crystal & space group & theory & remark & result & lab value \\
\hline
Sn5GeC4 & Imm2 & r2SCAN & - & density of states within about 0.4 eV of the Fermi energy 0.090 states/eV per atom; highest phonon frequency at q = 0 for the cell used in the calculation 597.8 cm-1 & - \\
Hf$_{3}$Sb$_{4}$Y$_{4}$Zr & C2/m & r2SCAN & - & density of states within about 0.4 eV of the Fermi energy 0.892 states/eV per atom & - \\
NbCoPd & Imm2 & HSE06 & doubtful & density of states within about 0.4 eV of the Fermi energy 0.357 states/eV per atom; highest phonon frequency at q = 0 for the cell used in the calculation 240.4 cm-1 & - \\
MoTe$_{4}$Zr & Pmmn & BEEF-vdW & - & density of states within about 0.4 eV of the Fermi energy 0.753 states/eV per atom & - \\
CoNiB & Fmmm & AM05 & - & density of states within about 0.4 eV of the Fermi energy 1.008 states/eV per atom; spin polarisation near the Fermi level -20.09 %; largest single-site spin moment (m$_{max}$) 0.643 Bohr magnetons & - \\
AgAu & Pmma & PBEsol & - & density of states within about 0.4 eV of the Fermi energy 0.287 states/eV per atom; ħω_p (directional average) 8.018 eV; orientationally averaged ρλ figure of merit 9.892 10⁻¹⁶ Ω m² & Au0.5Ag0.5 (alloy, Fm-3m): plasma energy 9.02 eV (film, Drude term of a Drude plus two-critical-point model) \\
Co$_{6}$MgP$_{4}$ & P$\bar{6}$m2 & PBEsol & - & density of states within about 0.4 eV of the Fermi energy 0.568 states/eV per atom & - \\
N$_{3}$TaW$_{2}$ & P31m & PBEsol & - & density of states within about 0.4 eV of the Fermi energy 0.592 states/eV per atom & - \\
GeMg$_{2}$Rh$_{2}$ & C2/m & WC & - & density of states within about 0.4 eV of the Fermi energy 0.422 states/eV per atom & - \\
Al$_{2}$Ir$_{2}$PtRh & P4mm & r2SCAN & doubtful & density of states within about 0.4 eV of the Fermi energy 0.717 states/eV per atom & - \\
GeIrTi & F$\bar{4}$3m & PBEsol & - & density of states within about 0.4 eV of the Fermi energy 1.106 states/eV per atom & - \\
N$_{6}$Ta$_{3}$TiV$_{2}$ & R32 & HSE03 & - & density of states within about 0.4 eV of the Fermi energy 0.273 states/eV per atom & - \\
NbSn2PtSe8 & P2/m & r2SCAN+D3(BJ) & - & density of states within about 0.4 eV of the Fermi energy 0.296 states/eV per atom & - \\
NiPtTa$_{3}$ & Fmm2 & PBEsol & doubtful: it relaxed to a cell whose proportions differ from the given one's by over 8% & density of states within about 0.4 eV of the Fermi energy 0.784 states/eV per atom; highest phonon frequency at q = 0 for the cell used in the calculation 203.5 cm-1; mixing enthalpy with respect to I4/mmm Ta$_{3}$Ni$_{2}$ and I4/mmm Ta$_{3}$Pt$_{2}$ -13.44 meV/atom & - \\
MoS$_{4}$Te & P2/m & r2SCAN & - & density of states within about 0.4 eV of the Fermi energy 0.200 states/eV per atom; spin polarisation near the Fermi level 95.56 %; largest single-site spin moment (m$_{max}$) 1.868 Bohr magnetons & - \\
Ge$_{4}$S$_{3}$Se$_{3}$Te$_{2}$ & P3m1 & HISS & - & density of states within about 0.4 eV of the Fermi energy 0.307 states/eV per atom & - \\
FeO$_{3}$Rb & R$\bar{3}$m & HSE06 & - & density of states within about 0.4 eV of the Fermi energy 0.296 states/eV per atom & - \\
Ce$_{2}$CuO$_{4}$ & Cmce & r2SCAN & - & density of states within about 0.4 eV of the Fermi energy 0.467 states/eV per atom; spin polarisation near the Fermi level 80.48 %; largest single-site spin moment (m$_{max}$) 0.743 Bohr magnetons & - \\
NbVW & P-3m1 & r2SCAN & - & density of states within about 0.4 eV of the Fermi energy 1.073 states/eV per atom; highest phonon frequency at q = 0 for the cell used in the calculation 273.2 cm-1; mixing enthalpy with respect to P$\bar{3}$m1 V$_{2}$W and P$\bar{3}$m1 Nb$_{2}$W 31.28 meV/atom & - \\
AsIn$_{7}$Sb$_{6}$ & R3m & PBEsol & - & density of states within about 0.4 eV of the Fermi energy 0.072 states/eV per atom; G$_{VRH}$ 20.98 GPa; aggregate Young's modulus Y (VRH) 54.34 GPa; stiffness matrix element C11 76.05 GPa; stiffness matrix element C12 30.46 GPa; stiffness matrix element C13 25.82 GPa & - \\
Cd$_{3}$Co$_{2}$FeRh$_{3}$Sc$_{3}$ & Imm2 & PBEsol & - & density of states within about 0.4 eV of the Fermi energy 0.898 states/eV per atom; spin polarisation near the Fermi level -45.42 %; highest phonon frequency at q = 0 for the cell used in the calculation 243.2 cm-1; largest single-site spin moment (m$_{max}$) 2.543 Bohr magnetons; mixing enthalpy with respect to F$\bar{4}$3m ScRhFeCd and F$\bar{4}$3m ScRhCoCd -8.515 meV/atom & - \\
CrGe$_{4}$V$_{3}$Zr$_{4}$ & C2/m & LDA & - & density of states within about 0.4 eV of the Fermi energy 0.558 states/eV per atom & - \\
ordered HfSi$_{0.25}$Ge$_{0.75}$ & Pm & WC & - & density of states within about 0.4 eV of the Fermi energy 0.267 states/eV per atom & - \\
ordered Ta$_{0.5}$Nb$_{0.5}$Ni$_{3}$ & Cmmm & PBEsol & - & density of states within about 0.4 eV of the Fermi energy 0.476 states/eV per atom; G$_{VRH}$ 102.6 GPa; aggregate Young's modulus Y (VRH) 269.3 GPa; highest phonon frequency at q = 0 for the cell used in the calculation 266.7 cm-1; mixing enthalpy with respect to I4/mmm TaNi$_{3}$ and I4/mmm NbNi$_{3}$ 0.171 meV/atom; ν (Hill average) 0.313 & - \\
FeSi-type RhSn & - & LDA (VWN) & - & density of states within about 0.4 eV of the Fermi energy 0.391 states/eV per atom & - \\
Cu$_{3}$Rh$_{6}$SiSn$_{2}$ & Immm & optPBE-vdW & - & density of states within about 0.4 eV of the Fermi energy 0.521 states/eV per atom; mixing enthalpy with respect to Fm$\bar{3}$m Rh$_{2}$CuSi and Fm$\bar{3}$m Rh$_{2}$CuSn -1.141 meV/atom & - \\
ordered Al$_{0.5}$In$_{0.5}$Te & P4/mmm & PBEsol & - & density of states within about 0.4 eV of the Fermi energy 0.389 states/eV per atom; highest phonon frequency at q = 0 for the cell used in the calculation 144.2 cm-1; mixing enthalpy with respect to Fm$\bar{3}$m InTe and Fm$\bar{3}$m AlTe 37.27 meV/atom & - \\
Ag$_{2}$Au$_{4}$BaSrZn$_{4}$ & C2/m & r2SCAN+D3(BJ) & - & density of states within about 0.4 eV of the Fermi energy 0.342 states/eV per atom; mixing enthalpy with respect to P$\bar{3}$m1 SrAu$_{2}$AgZn$_{2}$ and P$\bar{3}$m1 BaAu$_{2}$AgZn$_{2}$ 4.929 meV/atom & - \\
La3RuBi & R3m & MS-B86bl & - & density of states within about 0.4 eV of the Fermi energy 0.850 states/eV per atom & - \\
InGaS2 & I4/mcm & PBEsol & - & density of states within about 0.4 eV of the Fermi energy 0.102 states/eV per atom & - \\
PdPtSn$_{2}$ & Pmn2$_{1}$ & rMS-RPBEl & - & density of states within about 0.4 eV of the Fermi energy 0.267 states/eV per atom; mixing enthalpy with respect to Pnma PdSn and Pnma PtSn -13.25 meV/atom & - \\
In$_{2}$NOSc$_{4}$Zr$_{2}$ & I4/mmm & LDA & - & density of states within about 0.4 eV of the Fermi energy 0.642 states/eV per atom & - \\